First-principles data

At the PET-OMat-S (machine-learned potential) level, MoNiAs [P6̄2m, #189] shows a V/N of 13.7 Å³/atom.
At the vdW-DF-cx level, an Au₃Bi₅Sb(101̄0) slab [P31m, #157] (17.6 Å slab) (remark: doubtful: it includes the strain energy of another functional's geometry) shows an E_surf of 0.72 J/m^2.
According to MVS, VBr₂I [Cmcm, #63] has a DOS within ~0.4 eV of EF of 0.599 states/eV per atom, a spin polarization around the Fermi energy of 99.62 % and a maximum atom-resolved spin moment of 1.890 μB.
At the r2SCAN+D3(BJ) level, Ta substituting for Ca in K2NiF4-type Ca2SiO4 [I4/mmm] (1 in 10) shows a net magnetic moment of the simulation cell (spin only) of 3 μB and a maximum atom-resolved spin moment of 1.423 μB.
At the HSE06 hybrid DFT level, a neutral Ir vacancy (V_Ir) in Ir₂ZnGa [Fm3̄m, #225] (32-atom supercell) shows a DOS within ~0.4 eV of EF of 0.247 states/eV per atom.
According to r2SCAN meta-GGA, a neutral Al-on-Ti antisite (site 1 of 2) in Ti4AlAsN2 [P-6m2] (32-atom cell, from the pure elements) has a ΔEf of 2.56 eV.
According to PET-OMAD-S (machine-learned potential), a neutral Cu vacancy (V_Cu) in AuCu₂InS₄ [I4̄2m, #121] (32-site supercell, all Δμ = 0 relative to the elemental phases) has a ΔEf of 1.54 eV.
According to MS-PBEl, a neutral Au-on-Pt antisite (site 3 of 3) in La4Pt3Au [Pmm2] (32-atom cell, from the pure elements) (remark: doubtful: it includes the strain energy of another functional's geometry) has a ΔEf of 0.39 eV.
According to HSE06 hybrid DFT, a CsGeTaS₅(0 1 0) slab [P1̄, #2] (13.2 Å slab) has an ionization potential of 5.71 eV.
According to HSEsol, a PtAg(101̄1) slab [R3̄m, #166] (4.8 Å slab) (remark: doubtful: it includes the strain energy of another functional's geometry) has an E_surf of 1.58 J/m^2.
According to r2SCAN meta-GGA, eta-UO₃ has a calculated minimum direct energy gap of 2.306 eV. In the lab, UO3 (P21) shows a band gap of 2.17 eV (experimental value quoted from Idriss).
At the WC level, a TaNi(0 0 1) slab [P4/nmm, #129] (11.5 Å slab) shows a work function of 3.80 eV.
At the HSE06 hybrid DFT level, Pd substituting for Sn in Ti2Sn [P63/mmc] (8.33% Pd) shows a DOS within ~0.4 eV of EF of 0.569 states/eV per atom.
At the MACE-MPA-0 (machine-learned potential) level, a Co-on-Pt substitution (Co_Pt) in Pt₃In₈Ga [Pm3̄m, #221] (sublattice concentration 1/6) shows a ΔE_sub of 1.65 eV.
At the r2SCAN+SOC level, an YOs₂Si₂(1 0 0) slab [I4/mmm, #139] (6.2 Å slab) shows a work function of 4.43 eV.
According to r2SCAN meta-GGA, P substituting for N (next to 5 Sc and 1 Ti) in Sc2TiN3 [I4/mmm] (1 in 15) has a ΔE_sub of 4.03 eV.